First-principles data

LiCu3 (space group Pm-3m)
functional: r2SCAN
bulk modulus: 108 GPa

orthorhombic PdGe<sub>3</sub>O<sub>8</sub> (space group Cmmm, No. 65)
functional: HSE06
calculated band gap: 2.60 eV

C15 HfCo2 (space group Fd-3m)
functional: r2SCAN, at 300 K with vibrations
volume at 300 K with vibrations by r2SCAN: 13.75 Å³ per atom
observed: volume 13.68 Å³/atom (diffraction)

cubic Co<sub>3</sub>Si<sub>7</sub> (space group Im-3m, No. 229)
functional: r2SCAN
energy of formation: -0.24 eV per atom

hexagonal Hf<sub>2</sub>IrAl<sub>3</sub> (space group P6<sub>3</sub>/mmc, No. 194)
functional: r2SCAN
density: 10.50 g/cm³
energy above competing phases: -22 meV/atom
cohesive energy: 5.89 eV/atom
states at Fermi level: 0.54 per eV per atom

trigonal FeCo<sub>4</sub>Si (space group P3m1, No. 156)
functional: r2SCAN
energy of formation: -0.22 eV per atom

rhombohedral AgAl<sub>4</sub> (space group R-3m, No. 166)
functional: r2SCAN
net moment: 0.00 μB per atom

DyNi4In (space group F-43m)
functional: r2SCAN
energy of formation: -0.39 eV per atom

tetragonal Ba<sub>3</sub>BO<sub>4</sub>F(111) surface (space group I4/mcm, No. 140)
functional: r2SCAN
remark: perhaps lowered by a distortion
surface energy: 0.49 J/m²

tetragonal Cd<sub>2</sub>Si<sub>3</sub>Se<sub>8</sub> (space group P-4, No. 81)
functional: r2SCAN
bulk modulus: 30 GPa

orthorhombic K<sub>2</sub>Cu<sub>3</sub>Se<sub>3</sub> (space group Cmc2<sub>1</sub>, No. 36)
functional: r2SCAN+rVV10
width of the clear window above the lowest plasmon: 1.62 eV
width of the hyperbolic range of photon energy: 1.39 eV
chroma C*: 15
lightness L*: 33
redness a*: -2
yellowness b*: -15

β-SnWO<sub>4</sub>
functional: r2SCAN
shear modulus: 17 GPa
Young's modulus: 40 GPa

orthorhombic TlTaWO<sub>6</sub> (space group Ima2, No. 46)
functional: r2SCAN
volume: 15.7 Å³ per atom

V3BeN (space group Cmcm), spin-orbit: if heavy
functional: anisotropic Eliashberg theory in r2SCAN
superconducting temperature by anisotropic Eliashberg theory in r2SCAN, with any correction for spin-orbit coupling: 0.7 K

trigonal MgBeMn<sub>2</sub>Al<sub>4</sub>Mo<sub>3</sub>O<sub>16</sub> (space group P3m1, No. 156)
functional: HSE06
calculated band gap: 2.38 eV

tetragonal WGe<sub>2</sub> (space group I4/mmm, No. 139)
functional: r2SCAN
bulk modulus: 191 GPa